Computed values

TaRuN2 (space group P-6m2)
functional: DFT-PBEsol
calculated VBM–CBM gap: 0.00 eV

fluorite-type platinum dialuminide (space group Fm3̄m, no. 225), (001) plane strained biaxially by +2%, remaining dimensions unchanged
functional: MEAM (force field)
remark: without LO-TO splitting
highest phonon wavenumber at q = 0 (without LO–TO splitting): 397 cm^-1

CdZn₂HgSe₂Te₂ (space group Cmm2, no. 35)
functional: DFT-r2SCAN
hole effective mass mh* harmonically averaged over directions: 0.148 m_e

Li2PdIn (space group F-43m)
functional: DFT-PBEsol
mean atomic volume: 15.7 Å3/atom

InGaAlN₃ (space group Cm, no. 8), [100] axis strained uniaxially by +1.2%
functional: PET-MAD-S 1.6 (machine-learned potential)
energy relative to the unstrained structure: 1.342 meV atom⁻¹
tension-positive uniaxial stress: 2.968 GPa

Na₃SbAs₂Cl₂ (space group Fmm2, no. 42), at p = 1.5 GPa
functional: DFT-PBEsol
lattice parameter a: 9.057 Å
b-axis length: 11.71 Å
c-axis length: 6.752 Å
density: 3.817 g cm⁻³
mean nearest-neighbor separation: 2.750 Å
min. Na–1NN distance: 2.787 Å

Sr3HfTi2O9 (space group P-3m1)
functional: DFT (LDA)
E_form: -3.62 eV per atom

LaYAl₂O₆ (space group R32, no. 155), biaxial ε∥ = -2.4%, (0001) plane
functional: DFT-PBEsol
remark: without LO-TO splitting
highest phonon wavenumber at q = 0 (without LO–TO splitting): 804 cm^-1

Mo₃Ag (space group Pm3̄m, no. 221)
functional: PET-OMat-S (machine-learned potential)
bulk modulus: 204 GPa

NiAs-type PtSb (space group P6₃/mmc, no. 194), biaxial ε∥ = +2%, (0001) plane
functional: SCAN
mean atomic volume: 20.9 Å3/atom
observed: unstrained PtSb (P63/mmc): volume = 20.20 Å³/atom (diffraction)

MoTe₂ (molybdenum ditelluride), free-standing 2D crystal
functional: RPBE
EA: 3.74 eV

Ta₃WSi₂ (space group C2, no. 5)
functional: DFT (LDA)
density of states N(E) averaged over approximately EF ± 0.4 eV: 0.650 states/eV per atom

Co₂AgPd (space group P2/m, no. 10), FM state
functional: DFT-PBE
density of states N(E) averaged over approximately EF ± 0.4 eV: 1.169 states/eV per atom
spin polarisation near the Fermi level: -74.65 %
largest local magnetic moment (spin contribution): 1.904 μB

Ca2BiTaO6 (space group P4/mmm)
functional: DFT (LDA)
density of states N(E) averaged over approximately EF ± 0.2 eV: 0.104 states/eV per atom

Rb₂MgZnF₆ (space group P4/mmm, no. 123)
functional: PET-MAD-S 1.6+D3(BJ) (machine-learned potential)
polycrystalline shear modulus in the Voigt-Reuss-Hill approximation: 47.14 GPa
VRH-averaged elastic modulus E: 118.2 GPa
second-order elastic constant C11: 138.5 GPa
second-order elastic constant C12: 50.29 GPa
second-order elastic constant C13: 51.09 GPa
second-order elastic constant C33: 138.9 GPa

B2 RuSc
functional: DFT-PBEsol
density of states N(E) averaged over approximately EF ± 0.2 eV: 0.902 states/eV per atom
avg. Fermi velocity vF: 5.292 10⁵ m/s
polycrystalline shear modulus in the Voigt-Reuss-Hill approximation: 57.85 GPa
VRH-averaged elastic modulus E: 154.6 GPa
second-order elastic constant C11: 260.2 GPa
second-order elastic constant C12: 106.3 GPa
observed: Young's modulus = 155 GPa (B2)

BaBeTe₂ (space group R3̄m, no. 166)
functional: DFT (LDA)
calculated VBM–CBM gap: 0.55 eV

SnWN₂Se₂ (space group P4mm, no. 99)
functional: DFT-PBEsol
density of states N(E) averaged over approximately EF ± 0.2 eV: 0.417 states/eV per atom

YCo₂Si₂ (space group I4/mmm, no. 139)
functional: vdW-DF2
density of states N(E) averaged over approximately EF ± 0.2 eV: 0.548 states/eV per atom

ordered GeSe₀.₅Te₀.₅, free-standing 2D crystal
functional: r2SCAN+rVV10
ionisation energy: 4.33 eV

CdHgS2 (space group P3m1)
functional: GW (G0W0@PBE)
calculated VBM–CBM gap: 0.72 eV

cubic strontium titanate, [110] axis strained uniaxially by -1.2%
functional: DFT-PBE
CBM effective mass: 0.59 m_e
observed: SrTiO3 (Pm-3m): electron mass = 1.5 mₑ (a cyclotron mass, at a low temperature, by quantum oscillations, on electron-doped single crystals)

Fe₂Pt₃Ni₃ (space group Pmmm, no. 47)
functional: EAM (force field)
lowest zone-center optical phonon frequency (negative if imaginary): 82.49 cm^-1

Ag (silver), at p = 1.5 GPa
functional: PBE+D3(BJ)
calculated VBM–CBM gap: 0.00 eV
observed: Ag (Fm-3m) at ambient pressure: band gap = 0 eV (a metal, no gap)

KNbCl₆ (potassium hexachloroniobate(V)) (space group P2₁, no. 4)
functional: optB88-vdW
mean atomic volume: 28.5 Å3/atom

Na14Ni2O9 (space group P-3)
functional: PBE+U
largest local magnetic moment (spin contribution): 1.780 μB

In₃P₂As (space group Cm, no. 8), biaxial ε∥ = -1%, (001) plane
functional: DFT-PBE
energy relative to the unstrained structure: 1.969 meV atom⁻¹
average in-plane stress (tensile positive): -1.169 GPa

PbTiO₂Te (space group Pmm2, no. 25)
functional: DFT (LDA)
remark: doubtful: it includes the strain energy of another functional's geometry
E_form: -1.61 eV per atom

Zr₂FeB₂ (space group P4/mbm, no. 127), under +2.4% shear between [001] and [100]
functional: WC
calculated VBM–CBM gap: 0.00 eV

LiZnN (space group P42/mmc)
functional: DFT (LDA)
total-energy difference E − E(ordered F4̄3m): 109.9 meV atom⁻¹

WSSe (space group P3̄m1, no. 164), [11̄00] axis strained uniaxially by -1.2%
functional: GFN1-xTB (tight binding)
mean atomic volume: 17.8 Å3/atom

ordered CrP₀.₅As₀.₅ (space group P6̄m2, no. 187)
functional: PET-OMat-S (machine-learned potential)
E_form: -0.27 eV per atom